Simulation summary

Formula; Symmetry; System; Method; Remark; Result; observed
tetragonal tungstia; P4/ncc; point defect Nb_W, 1 out of 8; DFT (r2SCAN); doubtful: it includes the strain energy of another functional's geometry; substitution energy 0.7 eV; -
GeSe2; P-3m1; neutral Se vacancy, 27-atom cell; DFT (PBE); -; density of states within about 0.4 eV of the Fermi level 0.276 states/eV per atom; -
RhCuAl4; I422; (100) surface, 11.9 Å film; DFT-LDA; -; work function 4.4 eV; -
tetragonal intermetallic Ag₂NiSn; P4/nmm; -; DFT (PBE); -; calculated band gap 0.0 eV; -
cubic lithium silver fluoride (Li₃AgF₄); Im3̄m; -; DFT (PBE); doubtful: the cell and its end members may not have kept one structure; energy of mixing from AgF and LiF in the Pm-3m structure 132.9 meV/atom; -
Zn5SSe4; I-4m2; -; PET-MAD-S 1.6 (machine-learned potential); -; "shear modulus (Hill average) 30.82 GPa; Young's modulus (Hill average) 79.55 GPa; elastic constant C11 111.6 GPa; elastic constant C12 28.26 GPa; elastic constant C13 50.31 GPa; elastic constant C33 89.20 GPa"; -
chalcopyrite In₀.₅Ga₀.₅P; -; point defect Sn_Ga, 1 out of 8; DFT-LDA; -; "calculated widest gap near the Fermi level 0.907 eV; calculated gap between filled and empty levels 0.000 eV"; undoped In0.5Ga0.5P (alloy, F-43m): band gap 1.9 eV (295 K)
monoclinic GeSiTi; C2/c; (0 1 0) face, slab thickness = 16.7 Å; DFT (PBEsol); -; surface energy 1.7 J/m2; -